## ZrTeSe2 (Pm)
DFT-HSE06 results
calculated VBM–CBM gap: 0.7 eV

## cubic BaZrO3 (Pm-3m)
DFT-HSE06 results
calculated VBM–CBM gap: 4.7 eV
measured: band gap 5.3 eV (cubic perovskite)

## MgZnTe2 (P-4m2)
DFT-HSE06 results
calculated VBM–CBM gap: 2.5 eV

## Cs$_{2}$PtTe$_{4}$Se$_{12}$ (#117)
DFT-HSE06 results
calculated VBM–CBM gap: 1.2 eV

## KRhSe$_{2}$ (#166)
an optimally tuned hybrid with spin-orbit coupling results
calculated VBM–CBM gap: 1.7 eV

## Zr4TeO11 (P-1)
DFT-HSE06 results
calculated VBM–CBM gap: 4.1 eV

## Sr$_{8}$Be$_{2}$GeSi$_{5}$B$_{4}$O$_{28}$ (#1)
DFT-r2SCAN results
calculated VBM–CBM gap: 5.4 eV

## SmLu$_{3}$O$_{6}$ (#206)
DFT-HSE06 results
remark: 4f levels left out
calculated VBM–CBM gap: 5.4 eV

## VSO4 (Cmcm)
DFT-HSE06 results
calculated VBM–CBM gap: 4.4 eV

## Ca$_{2}$H$_{2}$Te (#164)
r2SCANh results
calculated VBM–CBM gap: 2.2 eV

## magnesium thioaluminate (#63)
DFT-HSE06 results
calculated VBM–CBM gap: 4.1 eV
measured: MgAl2S4 (Pnma): band gap 4.14 eV (single crystal, 300 K, optical energy gap)

## KOsO$_{3}$ (#148)
DFT-HSE06 results
calculated VBM–CBM gap: 2.1 eV

## Cs$_{2}$ZnAlAs$_{2}$I (#119)
DFT-HSE06 results
calculated VBM–CBM gap: 1.0 eV

## SrDy$_{2}$O$_{4}$ (#62)
GW (G₀W₀@r2SCAN) results
remark: 4f levels left out
calculated VBM–CBM gap: 6.0 eV

## aluminum arsenate (#63)
DFT-r2SCAN results
calculated VBM–CBM gap: 3.9 eV

## InPS$_{4}$ (#82)
DFT (LDA) results
calculated VBM–CBM gap: 2.1 eV
measured: band gap 3.44 eV

## LiSc$_{2}$Ni$_{2}$CuSn$_{2}$ (#160)
DFT-r2SCAN results
calculated VBM–CBM gap: 0.0 eV

## Bi2O3 (I-43d)
DD-RSH-CAM with spin-orbit coupling results
calculated VBM–CBM gap: 4.8 eV
measured: Bi2O3 (phase not stated): band gap 2.8 eV (n-type)

## LiPtSbS2 (Pca21)
r2SCAN+rVV10 results
calculated VBM–CBM gap: 0.6 eV

## ilmenite-type lithium niobate (#148)
DFT-HSE06 results
calculated VBM–CBM gap: 5.5 eV
measured: LiNbO3 (R3c): optical gap 3.72 eV (single crystal, undoped)

## BaGaSi$_{5}$ (#62)
DFT-r2SCAN results
calculated VBM–CBM gap: 0.0 eV

## In2Ga2Te3 (R-3m)
rev-vdW-DF2 results
calculated VBM–CBM gap: 0.0 eV

## LiTi$_{2}$N$_{3}$ (#15)
DFT-r2SCAN results
calculated VBM–CBM gap: 0.1 eV

## TlIn7S8 (R3m)
r2SCAN+rVV10 results
calculated VBM–CBM gap: 1.0 eV

## ZrSnO$_{4}$ (#47)
DFT-HSE06 results
calculated VBM–CBM gap: 3.7 eV

## PtZn$_{4}$ (#63)
DFT-r2SCAN results
calculated VBM–CBM gap: 0.0 eV

## PdGeO$_{4}$ (#10)
DFT-HSE06 results
calculated VBM–CBM gap: 1.3 eV

## CsCdP (#64)
DFT-HSE06 results
calculated VBM–CBM gap: 1.4 eV

## MgMn4Be10As10 (C2/m)
DFT-HSE06 results
calculated VBM–CBM gap: 0.8 eV

## Ba3Sc2S6 (R-3c)
DFT-HSE06 results
calculated VBM–CBM gap: 2.8 eV

## NaNi$_{2}$O$_{4}$ (#10)
r2SCAN+U results
calculated VBM–CBM gap: 0.3 eV

## LiTl$_{2}$MoF$_{6}$ (#225)
r2SCAN+U results
calculated VBM–CBM gap: 3.5 eV